| formula | space group | system | functional | remark | result | lab value |
|---|---|---|---|---|---|---|
| Nb2CrMn | Fm-3m | - | DFT (PBEsol) | - | bulk modulus 230 GPa | - |
| Al5 As2 N2 P1 | R3m | - | DFT (PBEsol) | - | volume 17 Å³/atom | - |
| Fe2 Pd1 Ti3 | P4/mmm | - | DFT-LDA | doubtful: it includes the strain energy of another functional's geometry | formation energy -0.5 eV/atom | - |
| RbYbSe2 | R-3m | -1% biaxial strain in the (0001) plane | MACE-MPA-0 (machine-learned potential) | doubtful: it relaxed to a cell whose proportions differ from the given one's by over 8% | energy relative to the unstrained cell 0.715 meV/atom; mean in-plane stress, positive in tension -0.347 GPa | - |
| Fe5 Hf4 Zr1 | P4/mmm | - | DFT-LDA | - | lowest optical phonon at the zone centre (negative if imaginary) 43.73 cm⁻¹ | - |
| Ni1 Ti1 Zn5 | P4/mmm | - | DFT (PBEsol) | - | density of states within about 0.2 eV of the Fermi level 0.464 states/eV per atom | - |
| Al1 Li1 O6 Ti2 | Pmm2 | - | revTPSS | - | calculated band gap 3.1 eV | - |
| In1 N8 Sc1 Y6 | P2/m | -0.8% uniaxial strain along [100] | r2SCAN meta-GGA | - | electron effective mass 0.28 m_e | - |
| Ta3O8 | Pmma | +1.5% uniaxial strain along [010] | optB88-vdW | - | density of states within about 0.4 eV of the Fermi level 0.437 states/eV per atom | - |
| cinnabar HgTe | - | -3.6% uniaxial strain along [0001] | DFT-LDA | - | volume 28 Å³/atom | unstrained HgTe (F-43m): volume 33.85 Å³/atom (diffraction) |
| Al4 As1 P1 Sb2 | Cm | - | RS-DDH | - | calculated smallest direct gap 1.593 eV | - |
| C24H12B2N4S4 | P-1 | at 2 GPa | DFT-LDA | - | lowest optical phonon at the zone centre (negative if imaginary) 43.93 cm⁻¹ | - |
| Nd3GeN | Pm-3m | - | DFT (PBEsol) | - | formation energy -1.0 eV/atom | - |
| CaSiF6 | R-3 | - | HSE06 hybrid DFT | - | formation energy -3.7 eV/atom | CaSiF6 (tetragonal): formation enthalpy -2824 kJ/mol (298.15 K) |
| BaLaC | P4/nmm | - | HSE06 hybrid DFT | - | calculated band gap 0.0 eV | - |
| Hf2 Te6 Ti1 | C2/m | +2% biaxial strain in the (100) plane, other dimensions held | HSE06+D3(BJ) | - | calculated band gap 0.0 eV | - |
| Cu2 Si2 Zn1 | C2/m | - | r2SCAN meta-GGA | - | formation energy 0.1 eV/atom | - |
| δ′-NbN | P63/mmc | -1.5% uniaxial strain along [11-20] | r2SCAN meta-GGA | - | mean transverse strain 0.373 % | - |
| Cr1 F6 Hf1 | I4/mmm | at 3 GPa | DFT (PBEsol) | - | lattice constant a 5.581 Å; lattice constant c 8.375 Å; density 4.385 g/cm³; mean distance to the nearest neighbour 1.960 Å; shortest distance from Cr to its first shell of neighbours 1.960 Å; longest distance from Cr to its first shell of neighbours 1.960 Å | - |
| Ge2 O6 Sn3 Zn1 | P4mm | - | r2SCAN meta-GGA | doubtful: it includes the strain energy of another functional's geometry | formation energy -1.2 eV/atom | - |
| Ag | - | - | PBEsol+D3(BJ) | - | volume 16 Å³/atom | volume 17.05 Å³/atom (293 K, diffraction) |
| Au6 O7 Si2 | C2/m | - | r²SCAN+rVV10 | - | calculated band gap 0.0 eV | - |
| InAl3P3Sb | Pmm2 | -1% uniaxial strain along [001] | DFT-LDA | doubtful | electron effective mass 0.25 m_e | - |
| Ni2 O4 Ti1 | Fd-3m | - | DFT (PBEsol) | - | electron effective mass 2.56 m_e | - |